According to PET-OMAD-S (machine-learned potential), NbWMo₂ in Pm, no. 6 (-1% (001) biaxial strain) has a volume of 15.8 Å³/atom.
At the BLYP level, AlCu in P-6m2, no. 187 shows a volume of 14.4 Å³/atom. Experimentally, AlCu (C2/m) has a volume of 14.03 Å³/atom (diffraction).
At the GGA-PBEsol level, Na₂Cu₂SeTe in P4mm, no. 99 shows a volume of 20.3 Å³/atom.
At the GGA-PBE level, In₃AlNSb₃ in Pmm2, no. 25 (-0.5% (001) biaxial strain) shows a volume of 28.7 Å³/atom.
At the GGA-PBE level, Ru3Ir in Pmm2 (+4.5% biaxial strain in the (001) plane) shows a volume of 14.8 Å³/atom.
At the r²SCAN level, ZnO in P42/mnm (+1% biaxial strain in the (001) plane) shows a volume of 12.5 Å³/atom. As measured, unstrained ZnO (P63mc) has a volume of 11.90 Å³/atom (293 K, diffraction).
At the GGA-PBEsol level, TlGeBrI₂ in Cm, no. 8 shows a volume of 38.9 Å³/atom.
At the r²SCAN level, K₄ZnAs₂ in C222₁, no. 20 shows a volume of 33.5 Å³/atom. As measured, K4ZnAs2 (R-3m) has a volume of 36.67 Å³/atom (293 K, diffraction).
At the GGA-PBE level, TiGe in R-3m, no. 166 shows a volume of 16.4 Å³/atom.
At the r2SCAN+rVV10 level, rocksalt lead monotelluride in Fm-3m, no. 225 shows a volume of 34.2 Å³/atom. Experimentally, PbTe (Fm-3m) has a volume of 33.36 Å³/atom (120 K, diffraction).
At the r²SCAN level, YHg in Pm-3m shows a volume of 25.5 Å³/atom. In the lab, it shows a volume of 24.92 Å³/atom (diffraction).
At the GGA-PBEsol level, TaW₂MoP₄ in Cm, no. 8 shows a volume of 14.5 Å³/atom.
According to Stillinger-Weber (force field), Hg₂STe in P3m1, no. 156 has a volume of 29.0 Å³/atom.
At the rigid-ion Morse (force field) level, Ba₃ZrTi₂O₉ in Pmm2, no. 25 (pressure: 16 GPa) (remark: doubtful) shows a volume of 12.5 Å³/atom.
According to GGA-PBEsol, BaB2ZrO6 in R-3 has a volume of 13.0 Å³/atom. In experiments on BaB2ZrO6 (R3c), the volume is 13.07 Å³/atom (diffraction).
According to GGA-PBEsol, Cd₇Si in P4/mmm, no. 123 (under uniaxial strain of -0.5% in the [001] direction) has a volume of 20.4 Å³/atom.